First-principles data

SevenNet-l3i5 (machine-learned potential) gives the (100) surface of rutile-type ZrO2 [P42/mnm] (12.3 Å film) a surface formation energy of 1.07 J m⁻². Experiment gives ZrO2 (monoclinic, P21/c) a mean surface energy of 1.9 J/m² (surface enthalpy, derived from calorimetric data). PBE+D4 gives Al4BAs5 [Imm2] a directionally averaged hole effective mass (harmonic mean) of 0.214 m0. DFT-PBE predicts that Ga3PAs2 [P3m1] has a calculated largest eigenvalue gap in the neighborhood of the Fermi level of 0.520 eV and a calculated HOMO-LUMO gap of 0.520 eV. rSCAN predicts that neutral interstitial hydrogen (H(i)) in rock-salt HfC (32-atom supercell, Hf-rich conditions) (remark: doubtful: it includes the strain energy of another functional's geometry) has a defect formation energy of 0.79 eV. DFT-PBE gives lead incorporated on the thallium sublattice (Pb(Tl)) in Y3TlZnP4 [P-43m] (substitution level 1/4) (remark: doubtful: the moment doesn't fit the electron count, so bands are partly filled on this k-mesh) a net spin magnetization integrated over the cell of 0.769 μB and a maximum site-projected spin moment of 0.044 μB. DFT-r2SCAN predicts that YScAl2N4 [Pmmm] has an enthalpy of formation of -1.43 eV atom⁻¹. rev-vdW-DF2 gives PbGePBr [Pmn21] a directionally averaged hole effective mass (harmonic mean) of 0.389 m0. LAK gives the (11-20) surface of hexagonal diamond Si [P63/mmc] (7.6 Å film, hydrogen-capped) a calculated VBM–CBM gap of 2.23 eV. When bulk Si (4-layer polytype, P63/mmc) is measured, the band gap is 1.2 eV (optical transmission). DFT (LDA) gives a neutral tin self-interstitial (Sn(i)) in diamond cubic Sn (32-site supercell) a near-Fermi-level density of states (DOS, window half-width ≈ 0.4 eV) of 0.143 states/eV per atom. DFT-PBEsol predicts that Zn3S2Se [Imm2] has an enthalpy of formation of -0.77 eV atom⁻¹. DFT-PBEsol gives Al2TaVO8 [Cm] a cell parameter a of 12.00 angstrom, a b of 3.697 angstrom and a unit-cell parameter c of 6.393 angstrom. DFT-r2SCAN gives VTaC2(11-20) [R-3m] (t_film = 4.6 Å) a vacuum work function of 4.14 eV.